Compound, Symmetry, System, Method, Remark, Result, experimental value
TaSiC2, P63mc, "neutral Ta-on-Si antisite, 32-atom cell, from the pure elements", DFT (PBE), -, formation energy 0.2 eV, -
Ge3SeS5, C2, -, DFT (PBE), -, average volume per atom 31 A^3/atom, -
Sn3S3TeSe2, -, 2D form, r2SCAN meta-GGA, doubtful, ionization potential (IP) 6.4 eV, -
TiSnS3Te, P3m1, "neutral vacant titanium site, 24-atom simulation cell, with respect to the elemental phases", optB88-vdW, doubtful: it includes the strain energy of another functional's geometry, formation energy 4.0 eV, -
Pb3S2Se(11-20) surface, P-3m1, 4.3 Å thick film, HSE06 hybrid DFT, -, calculated band-gap energy 2.4 eV, -
zinc-blende GaP, F-43m, "(110) surface, 15.4 Å film", HSE06@PBE, -, electron affinity (EA) 4.0 eV, "electron affinity 3.74 eV ((110) face, photoemission ionisation energy less the band gap)"
Li2Mo6P3Cl3, Pm, "neutral chlorine antisite on the molybdenum site (site 2 of 6), 28-atom simulation cell, with respect to the elemental phases", DFT-LDA, doubtful: it includes the strain energy of another functional's geometry, formation energy 1.0 eV, -
GeSi2N4, Cc, "neutral hydrogen at an interstitial site, 28-atom simulation cell, with respect to the elemental phases", DFT (PBEsol), -, formation energy 2.3 eV, -
ScGa3Al2N6, Cm, -, SevenNet-l3i5+D3(BJ) (machine-learned potential), -, bulk modulus K 176 GPa, -
In2Ga3AlAs6, Cm, -, MACE-MPA-0+D3(BJ) (machine-learned potential), -, formation enthalpy -0.3 eV per atom, -
ordered MoS0.75Te1.25, P3m1, "phosphorus on the tellurium site (site 1 of 5), 1 of 15 replaced", rev-vdW-DF2, doubtful, total magnetization of the cell 0.307 μB; maximum local spin moment 0.061 μB, -
Ru3IrO8, P2/m, -, DFT (PBEsol), -, average volume per atom 10 A^3/atom, -
Ag3O4 (trisilver tetroxide), P21/c, "(010) slab, 4.6 Å thick film", DFT (PBE), -, mean nearest-neighbour distance 2.004 Å; slab thickness between the outermost nuclei 3.188 Å; separation of the closest pair of atoms 1.986 Å, -
MoNbAs2(10-10) surface, P-3m1, 11.5 Å thick film, RPBE, -, electron work function 4.5 eV, -
Ta3Zr3Sn2, Pmm2, -, DFT (PBE), -, average volume per atom 21 A^3/atom, -
B1 hafnium(III) nitride, -, -, DFT (PBE), -, DOS near E_F (about ±0.4 eV) 0.316 states/eV per atom; G_VRH 153.2 GPa; Young's modulus E in the Hill approximation 385.2 GPa; elastic stiffness coefficient c11 571.2 GPa; elastic stiffness coefficient c12 111.4 GPa; elastic stiffness coefficient c44 116.0 GPa, "shear modulus 174 GPa (rock salt), Young's modulus 498 GPa (rock salt, orientation average from single-crystal elastic constants), C11 679 GPa (rock salt), C12 119 GPa (295 K, neutron scattering), C44 150 GPa (295 K, neutron scattering)"
SiSe2 (silicon(IV) selenide), -, 2D form, DFT (PBE), -, mean nearest-neighbour distance 2.298 Å; distance between the outermost atomic planes 3.330 Å; unit-cell parameter a 6.279 Å; cell parameter along the b axis 8.519 Å; avg. distance from Se to its 2 NNs 2.305 Å, -
ScVSi4(110) surface, F222, 8.4 Å thick film, MACE-MPA-0 (machine-learned potential), -, E_surf 1.7 J m⁻², -
AlN (aluminium nitride), -, "(110) surface slab, ~11 Å thick, outermost Al replaced by In", HSE06@PBE, -, "calculated direct gap E_g,dir 1.396 eV", -
MoGe(10-10) surface, P6/mmm, 10.9 Å thick film, DFT (PBE), -, E_surf 1.7 J m⁻², -
FePtNi2, Cmmm, -, DFT (PBEsol), -, DOS near E_F (about ±0.4 eV) 1.029 states/eV per atom; spin polarization around the Fermi energy -51.85 %; G_VRH 101.8 GPa; Young's modulus E in the Hill approximation 266.8 GPa; maximum local spin moment 2.919 μB, -
Y2ScAlO6, -, "(11-20) surface slab, film thickness ~8 Å", DFT (PBEsol), -, ionization potential (IP) 6.1 eV, -
ordered PtGe0.5Si0.5, Cm, -, MACE-MPA-0 (machine-learned potential), -, average volume per atom 16 A^3/atom, -
hexagonal lanthanum trichloride(0001) surface, -, 10.8 Å thick film, DFT (PBE), doubtful: it includes the strain energy of another functional's geometry, E_surf 0.3 J m⁻², -
MgZnSnO4, Pmc21, -, MACE-MPA-0 (machine-learned potential), -, bulk modulus K 135 GPa, -
Bi2InSbTe6, Cm, "sheet, 1 layer", PET-OMAD-S+D3(BJ) (machine-learned potential), -, formation enthalpy -0.1 eV per atom, -
dhcp Pd, P63/mmc, under +1% of biaxial strain in the (0001) plane, DFT (PBE), doubtful, DOS near E_F (about ±0.4 eV) 1.699 states/eV per atom, -
ordered CdS0.5Se0.5, P3m1, "indium on the cadmium site (next to 3 S and 1 Se), 1 of 18 replaced", DFT (PBE), -, substitution energy 0.7 eV, -
HfZrO4, P-4m2, "N substituting for O (next to 2 Hf), under -1% of biaxial strain in the (001) plane, 25% N", LDA (VWN), "doubtful: the moment doesn't fit the electron count, so bands are partly filled on this k-mesh", total magnetization of the cell 0.505 μB; maximum local spin moment 0.255 μB, -
ordered Ta0.5Nb0.5N, Pmm2, "neutral vacant niobium site (site 1 of 2), 24-atom simulation cell", DFT (PBEsol), -, average displacement of first-nearest-neighbor atoms away from the defect site 0.078 Å; maximum atomic displacement in the host lattice 0.110 Å, -
BiSbTe3, -, 2D form, DFT (PBEsol), -, calculated width of the largest electronic gap close to E_F 0.771 eV; calculated energy of the lowest unoccupied state relative to the highest occupied state 0.771 eV, -
rucklidgeite (PbBi2Te4), R-3m, -, LAK, -, electron effective mass 0.16 m_0, -